First-principles data

[PET-OMat-S (machine-learned potential)] Ta2NbMo2C5 (I4/mmm), -3% biaxial strain in the (001) plane: volume = 10.5 Å³/atom
[SevenNet-l3i5 (machine-learned potential)] zinc-blende PbTe: volume = 48.7 Å³/atom; vs experimental value: PbTe (Fm-3m): volume = 33.36 Å³/atom (120 K, diffraction)
[PBE] Fe3Co4Ni2Sn3 (P-3m1): volume = 13.5 Å³/atom
[PBEsol] In6GaSbAs6 (R3m), at 1.5 GPa: volume = 27.6 Å³/atom
[r2SCAN] SrAu5 (P6/mmm), +1.5% uniaxial strain along [0001]: volume = 21.4 Å³/atom; vs experimental value: unstrained SrAu5 (P6/mmm): volume = 21.10 Å³/atom (diffraction)
[PBEsol] Pb2Cd2S3Se (P3m1): volume = 30.0 Å³/atom
[PBE+D3(BJ)] MgCdZn6S8 (P-42m): volume = 20.8 Å³/atom
[PET-OMat-S (machine-learned potential)] HfS2 (P21/c): volume = 20.5 Å³/atom
[optB88-vdW] ZnLa2P2Te (P-6m2): volume = 33.7 Å³/atom
[r2SCAN] YAg2P2 (I4/mmm): volume = 18.6 Å³/atom
[r2SCAN] Nb2Mo3 (C2/m): volume = 16.5 Å³/atom
[PET-MAD-S 1.6 (machine-learned potential)] Cd2SeTe (R-3m), -2.4% biaxial strain in the (0001) plane: volume = 24.8 Å³/atom
[PBEsol] CsKNiF6 (F-43m): volume = 17.4 Å³/atom
[PBE] BaSnO2 (R3m): volume = 21.7 Å³/atom
[PBEsol] VNbAs2Cl2 (P2/m), +2% biaxial strain in the (010) plane: volume = 19.5 Å³/atom
[MACE-MPA-0 (machine-learned potential)] Ag9CuIn2Sn4 (Cm), +3% uniaxial strain along [100]: volume = 20.3 Å³/atom
[PBE] Ba2PbSnO6 (Fm-3m): volume = 15.6 Å³/atom
[r2SCAN+D3(BJ)] HfZrSe3Te (P3m1): volume = 26.6 Å³/atom
[CHGNet 0.3.0 (machine-learned potential)] Nb2S5 (I4/mmm), at 2 GPa: volume = 33.3 Å³/atom
[PBE+D3(BJ)] WTaSeTe3 (Pm): volume = 23.8 Å³/atom
[r2SCAN] NaCuSnN2 (P-4m2): volume = 15.5 Å³/atom
[PBEsol] Fe2CoNi (P2/m): volume = 10.9 Å³/atom
[vdW-DF-C09] Mo3N2 (R3m): volume = 11.1 Å³/atom
[PBEsol] HfGeO4 (Cmmm): volume = 10.9 Å³/atom; vs experimental value: HfGeO4 (I41/a): volume = 10.34 Å³/atom (diffraction)
[r2SCAN+D3(BJ)] Bi8Te9 (R-3m), +2% biaxial strain in the (0001) plane: volume = 35.5 Å³/atom; vs experimental value: unstrained Bi8Te9 (R-3m): volume = 34.02 Å³/atom (diffraction)
[PET-MAD-S 1.6 (machine-learned potential)] Au4Pb2P3Sb (Cm): volume = 23.5 Å³/atom
[PBE] Li2NiIn (F-43m): volume = 15.0 Å³/atom
[PBEsol] K2Ag2SeTe (P4mm): volume = 27.0 Å³/atom
[SevenNet-l3i5 (machine-learned potential)] In4AlPAs4 (Cm): volume = 27.7 Å³/atom
[r2SCAN] D022 MoAl3: volume = 14.9 Å³/atom; vs experimental value: MoAl3 (Cm): volume = 15.11 Å³/atom (diffraction)
[PBEsol] klockmannite CuSe, at 6 GPa: volume = 18.2 Å³/atom; vs experimental value: CuSe (P63/mmc) at ambient pressure: volume = 19.31 Å³/atom (diffraction)
[PBE+D3(BJ)] Ba2CuS3 (P-6): volume = 34.1 Å³/atom